| compound | space group | case | expt. | method | remark | result |
|---|---|---|---|---|---|---|
| orthorhombic uranium tantalum oxide (UTa2O7) | Imma, No. 74 | - | - | r2SCAN+U | - | weight fraction released as O2 in the first step 0.7 % |
| CuGe12Si16Sb3 | P1 | - | - | hybrid DFT (HSE06) | - | calculated minimum direct band gap 0.91 eV; bandgap calculated with spin–orbit coupling (SOC) 0.54 eV |
| orthorhombic Li3AsO4 | Pmn21, No. 31 | - | - | DFT (r2SCAN) | - | STH level depth 2.32 eV; self-trapping energy for holes 0.871 eV |
| NbSiO4 | I41/amd | - | - | DFT (r2SCAN) | - | E_form -2.8 eV/atom |
| rhombohedral barium lutetium bismuth oxide (Ba2LuBiO6) | R-3, No. 148 | - | - | DFT (r2SCAN) | - | calculated minimum direct band gap 2.51 eV |
| cubic cesium niobium nitride (CsNbN2) | Fd-3m, No. 227 | - | - | DFT (r2SCAN) | - | E_form -1.0 eV/atom |
| orthorhombic NaGe3P3 | Pmc21, No. 26 | - | band gap = 2.06 eV (powder, diffuse reflectance) | hybrid DFT (HSE06) | - | calculated minimum direct band gap 2.07 eV; bandgap calculated with spin–orbit coupling (SOC) 1.80 eV |
| diamond-cubic Ge | Fd-3m | P on Ge's site | - | a hydrogen-like model (on r2SCAN's band mass) | a hydrogen-like estimate | ionisation energy of the defect's deepest level with respect to the nearer band edge (HSE06) 0.00 eV; HSE06 phosphorus donor ionization energy 0.00 eV |
| rhombohedral Sn4GeTe4Se | R3m, No. 160 | - | - | HSE06+D3 | - | calculated minimum direct band gap 0.34 eV; bandgap calculated with spin–orbit coupling (SOC) 0.10 eV; volumetric mass density 6.54 g/cm3; E_hull (compound itself excluded from the hull) 22 meV per atom |
| tetragonal indium aluminum antimonide (InAlSb2) | P-4m2, No. 115 | - | - | a fit to the RPA's screening (on r2SCAN's bands) | - | screening wavenumber 1.12 Å⁻¹ |
| tetragonal intermetallic SrIr2Al9 | I41/amd, No. 141 | (211) surface plane | - | DFT (r2SCAN) | - | surface energy 1.1 J m⁻² |
| orthorhombic Li2FeBO4 | C2221, No. 20 | - | - | hybrid DFT (HSE06) | - | calculated minimum direct band gap 4.32 eV; volumetric mass density 3.20 g/cm3; E_hull (compound itself excluded from the hull) 37 meV per atom |
| chalcopyrite AgAlSe2 | - | neutral Al vacancy | - | DFT (r2SCAN) | - | total magnetic moment change ΔM upon vacancy formation 1 Bohr magnetons |
| tetragonal GeSi3 | P-4m2, No. 115 | H at an interstitial site | - | DFT (r2SCAN) | - | binding energy of a single interstitial H atom -1.61 eV; relaxation volume Ω_rel of an interstitial hydrogen atom 7.8 Å^3; change in total magnetization of the cell upon insertion of one H atom 0.00 Bohr magnetons |
| monoclinic copper molybdenum bromide (Cu2MoBr6) | C2/m, No. 12 | (010) surface plane | - | r2SCAN+rVV10 | - | work function φ 5.9 eV |
| rhombohedral Sr6YGa(BO3)6 | R-3, No. 148 | - | - | hybrid DFT (HSE06) | - | calculated electronic band gap 6.5 eV |
| V12Ni | R-3m | (10-11) surface | - | the study of a molecule's splitting in DFT (r2SCAN, on a path from the gas that only a learned potential relaxed) | on (10−11) | r2SCAN H2(g) dissociative chemisorption barrier 0 eV |
| triclinic Sr16Si7O29(NO3) | P1, No. 1 | (10-1) surface plane | - | DFT (r2SCAN) | - | surface energy 0.9 J m⁻² |
| monoclinic strontium cadmium oxide (SrCd3O4) | C2/m, No. 12 | (31-1) surface plane | - | DFT (r2SCAN) | - | surface energy 0.7 J m⁻² |
| orthorhombic barium neodymium oxide (BaNd2O4) | Pnma, No. 62 | - | - | DFT (r2SCAN) | - | volumetric mass density 6.76 g/cm3; E_hull (compound itself excluded from the hull) -21 meV per atom |
| monoclinic calcium indium vanadium oxide (Ca7InV8O16) | C2, No. 5 | - | - | hybrid DFT (HSE06) | - | volume 12 A^3/atom |
| epsilon-In2S3 | - | - | - | the study of doping limits (r2SCAN, against HSE06's band edges) | - | n-type Fermi-level pinning position below the conduction band edge -1.07 eV; p-type doping limit relative to the valence band maximum 0.74 eV |
| triclinic lanthanum vanadium molybdenum oxide (La8V7MoO32) | P1, No. 1 | - | - | hybrid DFT (HSE06) | - | volumetric mass density 5.13 g/cm3; E_hull (compound itself excluded from the hull) 36 meV per atom |
| tetragonal LuZn15Ge16P32 | I-4, No. 82 | - | - | DFT (r2SCAN) | - | net magnetic moment μ 0.0 Bohr magnetons per atom |